DFT results

Q: What does rVV10 give for C3H9ClGe (No. 11) (at p = 4 GPa)?
A: The volume is 9 Å³/atom.

Q: What does MACE-MPA-0 (machine-learned potential) give for RhPt5Ag4 (P4/mmm)?
A: The elastic constant C44 is 57.39 GPa, the Poisson's ratio (Hill average) is 0.346, the longitudinal speed of sound in a polycrystal is 3.802 km/s, the transverse speed of sound in a polycrystal is 1.847 km/s and the elastic Debye temperature is 244.0 K.

Task: estimate the PBEsol result for Zr4FeIr3 (No. 139).
Answer: transverse speed of sound in a polycrystal 1.865 km/s and elastic Debye temperature 244.0 K

Q: What does PBEsol give for In3AuAl3Ge2 (P-62m)?
A: The formation energy is -0.1 eV/atom.

Q: What does PBEsol give for Heusler ZrCo2Sn?
A: The volume is 15 Å³/atom.
In the lab, it shows a volume of 15.13 Å³/atom (diffraction).

Q: What does r²SCAN give for B7NP6 (No. 119) ((001)-plane biaxial strain: -1.5%)?
A: The computed smallest direct gap is 0.734 eV.

Q: What does r²SCAN give for GaSb5Te9 (No. 156)?
A: The density of states within about 0.4 eV of the Fermi level is 0.190 states/eV per atom.

Task: estimate the r²SCAN result for RuCo2Ni2 (No. 12).
Answer: volume 11 Å³/atom

Q: What does r²SCAN give for SrO (No. 194)?
A: The hole mass (harmonic mean over directions) is 0.845 m_e and the median energy of the optical transitions is 9.003 eV.

Task: estimate the LAK result for La2PdZnSb2O2 (No. 115) (lattice parameters set to La2PdZnAs2O2 values).
Answer: density of states within about 0.2 eV of the Fermi level 0.390 states/eV per atom

Task: estimate the rev-vdW-DF2 result for Ti2Pd3NiGe3 (No. 38).
Answer: density of states within about 0.2 eV of the Fermi level 0.965 states/eV per atom

Task: estimate the HSE06 result for chalcopyrite CuInTe2 ([001] axis strained uniaxially by -2.25%).
Answer: computed smallest direct gap 1.015 eV, energy relative to the unstrained cell 1.833 meV/atom and uniaxial stress, positive in tension -0.824 GPa
In the lab, unstrained CuInTe2 (I-42d) shows a band gap of 0.95 eV.

Q: What does rev-vdW-DF2 give for Ca5Se2I6 (C2/m)?
A: The formation energy is -1.8 eV/atom.

Q: What does LDA give for Sr2Se3 (P-1)?
A: The bulk modulus is 46 GPa.

Task: estimate the SevenNet-0 (machine-learned potential) result for Y3AgPd2Si2Ge (No. 38) ([100] axis strained uniaxially by +2%).
Answer: energy relative to the unstrained cell 2.130 meV/atom and uniaxial stress, positive in tension 1.779 GPa

Task: estimate the DSH result for SiO2 (No. 182).
Answer: onset of strong absorption (10 per μm) 12.66 eV, reflectance at 589 nm 2.232 %, refractive index at 589 nm 1.351, extinction coefficient at 589 nm 0.000, refractive index at 193 nm 1.389 and extinction coefficient at 193 nm 0.000
As measured, SiO2 (quartz, P3121) has a refractive index of 1.553 (at 589.3 nm, 293 K).

Q: What does PBEsol give for MnCoB2 (Pmc21) (at 6 GPa)?
A: The volume is 8 Å³/atom.

Q: What does PBEsol+SOC give for Mo3Cr5 (No. 123)?
A: The density of states within about 0.2 eV of the Fermi level is 0.681 states/eV per atom.

Task: estimate the PBEsol result for CsKNa2Hg4P4 (No. 107).
Answer: formation energy -0.1 eV/atom

Q: What does MACE-MPA-0 (machine-learned potential) give for Sc6FeAl2 (No. 189)?
A: The lowest optical phonon at the zone centre (negative if imaginary) is 69.94 cm⁻¹.

Q: What does rMS-RPBEl give for TlCdCrBr6 (No. 149)?
A: The net magnetic moment is 0.3 μB/atom.

Task: estimate the r²SCAN result for AgCu2AsSe3S (Cm).
Answer: formation energy -0.2 eV/atom

Task: estimate the HSE06 result for BaFeMnP2 (No. 119) (remark: doubtful).
Answer: formation energy -0.9 eV/atom

Task: estimate the HSE06 result for Ca3FeRuO8 (No. 160).
Answer: largest spin moment on one atom 3.124 μB